Calculated properties

Q: What does r²SCAN+U give for SnVO₄ [I4₁md]?
A: The highest magnetic moment on any atom is 0.84 Bohr magnetons, the magnetization is 0.00 T and the energy gain of the FM state over the most stable alternative spin configuration is -1 meV per magnetic atom.

Q: What does r²SCAN+rVV10 give for Er₄Sb₃ [I-43d] (remark: 4f moments left out; the magnetic order is undecided)?
A: The highest magnetic moment on any atom is 0.09 Bohr magnetons, the magnetization is 0.05 T, the magnitude of the spin polarization at the Fermi level is 2 % and the energy gain of the FM state over the most stable alternative spin configuration is 1 meV per magnetic atom.

Q: What does r2SCAN give for TiCr3Mn2B4 [Amm2]?
A: The highest magnetic moment on any atom is 2.49 Bohr magnetons, the magnetization is 0.00 T, the magnitude of the spin polarization at the Fermi level is 0.00 % and the energy gain of the FM state over the most stable alternative spin configuration is -11 meV per magnetic atom.

Task: estimate the r2SCAN result for Mg₃Mn₂Co₇ [R-3m].
Answer: highest magnetic moment on any atom 3.42 Bohr magnetons, magnetization 1.32 T, magnitude of the spin polarization at the Fermi level 57 % and energy gain of the FM state over the most stable alternative spin configuration 31 meV per magnetic atom

Task: estimate the r2SCAN result for Mn3N [P6322].
Answer: highest magnetic moment on any atom 3.11 Bohr magnetons, magnetization 0.00 T, magnitude of the spin polarization at the Fermi level 0.00 % and energy gain of the FM state over the most stable alternative spin configuration -100 meV per magnetic atom

Q: What does r²SCAN+U give for IrVO5 [Pnma] (remark: the magnetic order is undecided)?
A: The highest magnetic moment on any atom is 0.21 Bohr magnetons, the magnetization is 0.00 T, the magnitude of the spin polarization at the Fermi level is 0.00 % and the energy gain of the FM state over the most stable alternative spin configuration is -3 meV per magnetic atom.

Task: estimate the r2SCAN result for BaMnTeO6 [P312] (remark: the magnetic order is undecided).
Answer: highest magnetic moment on any atom 2.52 Bohr magnetons and magnetization 0.27 T

Task: estimate the r2SCAN result for double perovskite Ca₂MgIrO₆.
Answer: highest magnetic moment on any atom 1.14 Bohr magnetons, magnetization 0.00 T and energy gain of the FM state over the most stable alternative spin configuration -53 meV per magnetic atom

Q: What does r2SCAN give for Sr₂CoOsO₆ [I4/m]?
A: The highest magnetic moment on any atom is 2.75 Bohr magnetons, the magnetization is 0.00 T, the magnitude of the spin polarization at the Fermi level is 0.00 % and the energy gain of the FM state over the most stable alternative spin configuration is -117 meV per magnetic atom.

Task: estimate the r2SCAN result for Cu₂CoO₃ [Pmmn].
Answer: highest magnetic moment on any atom 2.49 Bohr magnetons, magnetization 0.00 T and energy gain of the FM state over the most stable alternative spin configuration -80 meV per magnetic atom

Q: What does r2SCAN give for LiCa₃OsO₆ [R-3c]?
A: The highest magnetic moment on any atom is 1.31 Bohr magnetons, the magnetization is 0.00 T and the energy gain of the FM state over the most stable alternative spin configuration is -50 meV per magnetic atom.
As measured, it has an ordered moment of 2.2 μB (for Os, neutron powder diffraction).

Task: estimate the r2SCAN result for Sr₂CuGa [R3m] (remark: the magnetic order is undecided).
Answer: highest magnetic moment on any atom 0.02 Bohr magnetons, magnetization 0.02 T and magnitude of the spin polarization at the Fermi level 38 %

Q: What does r2SCAN give for Ti4ZnN2 [P63/mmc] (remark: the magnetic order is undecided)?
A: The highest magnetic moment on any atom is 0.22 Bohr magnetons, the magnetization is 0.09 T, the magnitude of the spin polarization at the Fermi level is 7 % and the energy gain of the FM state over the most stable alternative spin configuration is 2 meV per magnetic atom.

Q: What does r2SCAN give for GeNbO₄ [I4₁/amd]?
A: The highest magnetic moment on any atom is 0.54 Bohr magnetons, the magnetization is 0.00 T and the energy gain of the FM state over the most stable alternative spin configuration is -12 meV per magnetic atom.

Task: estimate the r2SCAN result for Sr₂AlO₄ [I4/mmm].
Answer: highest magnetic moment on any atom 0.23 Bohr magnetons, magnetization 0.13 T, magnitude of the spin polarization at the Fermi level 99 % and energy gain of the FM state over the most stable alternative spin configuration 10 meV per magnetic atom

Q: What does r²SCAN+U give for 4H-Ba₀.₅Sr₀.₅MnO₃?
A: The highest magnetic moment on any atom is 2.54 Bohr magnetons, the magnetization is 0.00 T and the energy gain of the FM state over the most stable alternative spin configuration is -60 meV per magnetic atom.